Computed values

PBE run on Sn₃S₂Se₄ [C2/m], sheet, 1 ML finished: E_vac − E_CBM = 5.0 eV
revPBE+D3 run on PbSn₃O₄, Cu dopant on a Pb site (Cu_{Pb}) in a sheet, 1 in every 4 substituted (remark: doubtful) finished: E_vac − E_CBM = 3.4 eV
PBE run on (110) rutile germanium dioxide surface [P4₂/mnm], 9.5 Å thick film finished: E_vac − E_CBM = 6.4 eV
HSE06 run on gamma-InSe [R3m], sheet, 2 layers finished: E_vac − E_CBM = 4.3 eV [observed: InSe (layered, R3m): electron affinity 4.45 eV (few layers)]
r2SCAN run on BaSnS2 [P21/c], (010) surface, 18.0 Å film finished: E_vac − E_CBM = 1.8 eV
r2SCAN+D3(BJ) run on AgBiOCl₂ [Cmcm], sheet, 1 ML finished: E_vac − E_CBM = 3.6 eV
PBE run on (112̄0) ZnHgSTe surface [P3m1], 6.5 Å thick film finished: E_vac − E_CBM = 4.2 eV
PBE run on BN [F-43m], (110) surface, 6.4 Å film finished: E_vac − E_CBM = 4.3 eV [observed: BN (cubic, F-43m): electron affinity -0.3 eV]
r2SCAN run on (100) silver metagermanate surface [Pmmn], 6.1 Å thick film finished: E_vac − E_CBM = 5.1 eV
PBEsol run on InAlN2 [R3m], (11-20) surface, 5.0 Å film finished: E_vac − E_CBM = 4.4 eV
PBE+D3 run on bismuth telluride [R3̄m], sheet, 1 ML finished: E_vac − E_CBM = 4.3 eV [observed: Bi2Te3 (R-3m): electron affinity 5.2 eV]
rSCAN run on (110) BC8 silicon surface, 7.0 Å layer with hydrogen surface passivation finished: E_vac − E_CBM = 3.6 eV
r2SCAN run on (100) CsO₃Cl surface [Pmn2₁], 6.6 Å thick film finished: E_vac − E_CBM = 0.6 eV
PBE+D3(BJ) run on ZnSnAsSb [R3m], (11-20) surface, 10.6 Å film finished: E_vac − E_CBM = 4.4 eV
HSE06@PBE run on (112̄0) ordered Ge₀.₇₅Si₀.₂₅ surface [R3m], 4.0 Å layer with hydrogen surface passivation finished: E_vac − E_CBM = 2.5 eV
PBEsol run on (010) ordered In₀.₇₅Ga₀.₂₅N surface [Cm], 6.9 Å thick film finished: E_vac − E_CBM = 4.8 eV
r2SCAN+D4 run on InGaSe2 [Pmn21], sheet, 1 layer finished: E_vac − E_CBM = 4.1 eV
PBE run on wurtzite ZnS [P63mc], (11-20) surface, 7.6 Å film finished: E_vac − E_CBM = 3.4 eV [observed: ZnS (zincblende, F-43m): electron affinity 3.9 eV]
LDA run on low cristobalite (silica), (001) face, 5.3 Å thick film finished: E_vac − E_CBM = 4.4 eV [observed: SiO2 (phase not stated): electron affinity 0.9 eV]
PBEsol run on (010) M-yttrium niobate surface, 16.4 Å thick film finished: E_vac − E_CBM = 3.8 eV
PBEsol run on (100) CaLaAlO₄ surface [I4mm], 9.3 Å thick film finished: E_vac − E_CBM = 1.6 eV
LDA run on Hf₃Se₅Te [R3], sheet, 1 ML finished: E_vac − E_CBM = 5.2 eV
PBE run on ZnSiN2 [R3m], (11-20) surface, 4.6 Å film finished: E_vac − E_CBM = 4.5 eV
LAK run on (110) HfSnO₄ surface [I4₁md], 9.6 Å thick film finished: E_vac − E_CBM = 5.2 eV
LDA run on SnSSe [P3m1], sheet, N = 3 layers (remark: doubtful) finished: E_vac − E_CBM = 5.5 eV
PBE+D3(BJ) run on BiTeCl [P63mc], sheet, 2 layers (remark: doubtful) finished: E_vac − E_CBM = 5.8 eV
HSE06 run on (010) ZrSiN₂O surface [Cc], 5.7 Å thick film finished: E_vac − E_CBM = 3.3 eV
PBEsol run on (010) brannerite-type cadmium metavanadate surface, 7.1 Å thick film finished: E_vac − E_CBM = 4.7 eV
PBEsol run on Si2CN4 [Aea2], (100) surface, 5.5 Å film finished: E_vac − E_CBM = 2.9 eV
PBEsol run on (001) hafnium diselenide surface [P2₁/c], 12.9 Å thick film finished: E_vac − E_CBM = 4.5 eV
rev-vdW-DF2 run on GST124 [R3m], sheet, 1 ML (remark: doubtful) finished: E_vac − E_CBM = 4.4 eV
RPBE run on (010) ordered Si₀.₅Ge₀.₅ surface [Imm2], 6.5 Å layer with hydrogen surface passivation finished: E_vac − E_CBM = 3.7 eV